First-principles data

Calculations on the silver zinc indium telluride AgZn₂InTe₄ [I-42m, tetragonal] with r²SCAN+rVV10 yield a bulk modulus B0 of 48 GPa.
With r2SCAN meta-GGA, we obtain for Ta7W [Pm-3] an atomic volume of 18.1 Å³ per atom.
Calculations on the cadmium tin telluride CdSnTe₂ [I-42d, tetragonal] with r²SCAN+rVV10 yield a ρ of 5.94 g/cm3, an energy above the convex hull of competing phases of 203 meV atom⁻¹ and a cohesive energy of 2.62 eV per atom.
Calculations on the barium copper oxide BaCuO₂ [Cmcm, orthorhombic] with r²SCAN+U yield a calculated Kane energy at the minimum direct band gap of 0.04 eV, a calculated offset of the absorption edge above Eg of 0.07 eV, a Δn at 589 nm of 0.984 and an index of refraction n for 589 nm light of 2.13.
Calculations on the (116) facet of beryllium palladium selenide Be₂PdSe₃ [P4₂/mmc, tetragonal] with r2SCAN meta-GGA yield an ionization potential of 5.95 eV.
Calculations on CsCuO [I4/mmm] (temperature: 300) with HSE06 hybrid DFT yield a maximum directional lattice thermal conductivity κ_lat at room temperature (BTE with HSE06 force constants) of 0.88 W m⁻¹ K⁻¹, a mean lattice contribution to the thermal conductivity at room temperature with all elements monoisotopic (Boltzmann equation, HSE06) of 0.84 W m⁻¹ K⁻¹, a fractional four-phonon scattering rate Γ4/Γ_tot of heat-carrying phonons at room temperature from the HSE06 Boltzmann transport equation (BTE) of 17.6 %, a κ-weighted median phonon MFP (HSE06, BTE, 300 K) of 8.9 nm, a lattice contribution to the a-axis thermal conductivity at room temperature (HSE06 + BTE) of 0.81 W m⁻¹ K⁻¹ and a lattice thermal conductivity κb at room temperature from HSE06 BTE calculations of 0.81 W m⁻¹ K⁻¹.
Calculations on the Li-Pt compound Li₂Pt₃ [R-3m, rhombohedral] with r2SCAN meta-GGA yield a formation energy from the elements of -0.52 eV per atom.
With r²SCAN, intrinsic part, bands filled at 300 K, we obtain for the bismuth tin telluride BiSnTe [P-3m1, trigonal] a r2SCAN SHC of 507 ħ/e S/cm and a r2SCAN spin Hall conductivity with spin polarization parallel to the spin current of 111 ħ/e S/cm.
Calculations on the cesium germanide CsGe [P-43n, cubic] (temperature: 300) with Boltzmann equation in r²SCAN yield a r2SCAN direction-averaged lattice thermal conductivity κL at room temperature of 0.32 W m⁻¹ K⁻¹, a r2SCAN BTE phonon thermal conductivity κph in the direction of poorest heat conduction at room temperature of 0.32 W m⁻¹ K⁻¹, a κL,max/κL,min at room temperature (r2SCAN, BTE) of 1.00, a r2SCAN Boltzmann-equation mean phonon linewidth relative to frequency at room temperature of 5.32 % and a Wigner coherence term as a fraction of the total lattice thermal conductivity at room temperature (r2SCAN, Boltzmann transport) of 43.41 %.
Experimentally, Cu2CdSnS4 (I-42m) has a band gap of 1.24 eV (stannite, 300 K, direct, average or recommended value). With HSE06 hybrid DFT, we obtain for stannite Cu₂CdSnS₄ [I-42m, tetragonal] a calculated smallest valence-to-conduction band separation at the same k-point of 1.09 eV.
With r²SCAN+rVV10, we obtain for the cesium indium fluoride Cs₃In₅F₁₂ [P-4m2, tetragonal] (no spin) a calculated smallest valence-to-conduction band separation at the same k-point of 3.14 eV.
Calculations on Ga2GeO5 [Pbcm] with r2SCAN meta-GGA yield a formation energy from the elements of -1.96 eV per atom.
With r2SCAN meta-GGA, we obtain for SrHfV2WO11 [Cc] a modulus of rigidity (G) of 36 GPa and an elastic modulus (E) of 90 GPa.
Calculations on the potassium vanadium oxide K₃V₅O₁₄ [P31m, trigonal] with r²SCAN+rVV10 yield a formation energy from the elements of -2.57 eV per atom.
With r²SCAN+rVV10, we obtain for the La-Ag-Bi compound La₃Ag₃Bi₄ [I-43d, cubic] a formation energy from the elements of -0.76 eV per atom.
With HSE06 hybrid DFT, we obtain for beta-KSiH₃ [Pnma, orthorhombic] a calculated E_gap of 3.23 eV.
Calculations on the Zr-Ni-Cu-Sn compound Zr₃Ni₂CuSn₃ [P3m1, trigonal] with r2SCAN meta-GGA yield a formation energy from the elements of -0.62 eV per atom.
With HSE06 hybrid DFT, we obtain for the strontium aluminum niobium oxide Sr₂AlNbO₆ [Fm-3m, cubic] a formation energy from the elements of -3.10 eV per atom.
Calculations on Li₁₅Mg₉Pd₁₁AgSn₁₂ [P3m1, trigonal] with r²SCAN+rVV10 yield an atomic volume of 16.6 Å³ per atom.
Calculations on Y6SbS6 [R-3] with r²SCAN, for the best-conducting or the mean polarisation yield a ħω_p of the lowest plasmon (most conductive polarisation or polarisation average) of 1.77 eV.
Calculations on the potassium holmium copper oxide KHo₂CuO₄ [P-3m1, trigonal] with r2SCAN meta-GGA (remark: 4f levels left out) yield a calculated smallest valence-to-conduction band separation at the same k-point of 3.09 eV.
With r2SCAN meta-GGA, we obtain for SnGeTeSe [Cm, monoclinic] a modulus of rigidity (G) of 20 GPa and an elastic modulus (E) of 48 GPa.
With G0W0@r²SCAN, before the exciton, we obtain for Cs₄MgCd₂BeAu₄Te₈ [C222, orthorhombic] a one-shot GW bandgap before subtracting the exciton binding energy of 3.27 eV.
Calculations on InSi₂P(210) surface [P2₁, monoclinic] with r²SCAN+rVV10 (remark: may be polar) yield a specific surface energy of 1.08 J/m².
Calculations on the cadmium zinc telluride CdZn₃Te₄ [I-42m, tetragonal] with an optimally tuned hybrid with spin-orbit coupling yield a calculated E_gap of 2.09 eV.
With r²SCAN+rVV10, we obtain for TlLaTeSe [F-43m, cubic] (remark: with spin-orbit coupling) an energy above the convex hull of competing phases of 42 meV atom⁻¹.
With perturbation theory (r²SCAN), we obtain for the gold aluminum tin telluride AuAlSnTe₄ [I-4, tetragonal] (temperature: 600, bands: hse06, carriers: holes, doping: 19) an ε_inf specified in the AMSET settings of 11.9.
Measurements on CoSbTe (marcasite type, Pnnm) find a density of 8.11 g/cm³ (298 K, X-ray density). With r2SCAN meta-GGA, we obtain for CoSbTe [Pmn2₁, orthorhombic] a ρ of 8.16 g/cm3, an energy above the convex hull of competing phases of -21 meV atom⁻¹, a cohesive energy of 3.36 eV per atom and a density of states at the Fermi energy of 0.22 per eV per atom.
Calculations on the silver gold tin phosphide Ag₃Au₃Sn₁₀P₁₂ [R3m, rhombohedral] with r²SCAN+rVV10 yield a ρ of 6.47 g/cm3, an energy above the convex hull of competing phases of 42 meV atom⁻¹ and a cohesive energy of 3.55 eV per atom.
Measurements on VO2 (monoclinic M1, P21/c) find a bulk modulus of 213 GPa (300 K, high-pressure powder XRD). Calculations on the vanadium oxide VO₂ [I4/m, tetragonal] with r2SCAN meta-GGA yield a bulk modulus B0 of 103 GPa.
With r2SCAN meta-GGA, we obtain for the (21-30) facet of La-Mg-Pt compound LaMgPt [P-62m, hexagonal] a specific surface energy of 1.00 J/m².
Calculations on Li2MgHfNb2W3O18 [P3] with r²SCAN, for one domain at 0 K yield a magnitude of d33 along [001] of 8.0 pC/N.